Calculated properties

B3 AlSb, (110) plane strained biaxially by +1.5%
functional: GGA-PBE
crystal density: 4.011 g/cc
average distance from each atom to its closest neighbor: 2.705 angstrom
minimum first-shell distance around Al: 2.705 angstrom
longest Al–X distance (X = first-shell neighbor): 2.724 angstrom
strain component in the direction normal to (110): -0.838 %
lab value: unstrained AlSb (F-43m): density = 4.26 g/cm³ (300 K)

HfSnO₄ (Cmmm), (001) plane strained biaxially by +2.4%
functional: CHGNet 0.3.0+D3(BJ) (machine-learned potential)
remark: without LO-TO splitting
highest-frequency Γ mode without LO–TO splitting: 669 cm⁻¹

AuNiPdIn (P3m1)
functional: GGA-PBEsol
crystal density: 12.49 g/cc
average distance from each atom to its closest neighbor: 2.644 angstrom
lattice parameter a: 2.925 angstrom
c-axis length: 8.559 angstrom
In-site bond length averaged over the 3 nearest neighbours: 2.596 angstrom

BiNbSe4 (Cm)
functional: PET-OMat-S (machine-learned potential)
B_0: 14 GPa

MgCu2N2 (P-3m1)
functional: GGA-PBE
crystal density: 5.591 g/cc
average distance from each atom to its closest neighbor: 2.032 angstrom
lattice parameter a: 3.147 angstrom
c-axis length: 6.215 angstrom
Cu-site bond length averaged over the 3 nearest neighbours: 1.972 angstrom

AgAuSe (Cmcm)
functional: GGA-PBEsol
remark: without LO-TO splitting
highest-frequency Γ mode without LO–TO splitting: 210 cm⁻¹

CdZnSe₂ (P4̄m2)
functional: PBE0
calculated band gap E_g: 2.31 eV
lab value: CdZnSe2 (alloy, F-43m): band gap = 2.1 eV (experimental value quoted from Adachi's 2009 compilation)

KI (Fm-3m), at 6 GPa
functional: r²SCAN
calculated direct gap E_g,dir: 5.346 eV
lab value: KI (rocksalt, Fm-3m) at ambient pressure: band gap = 6.3 eV (80 K, direct, Γ15(3/2)-Γ1 interband threshold, optical absorption)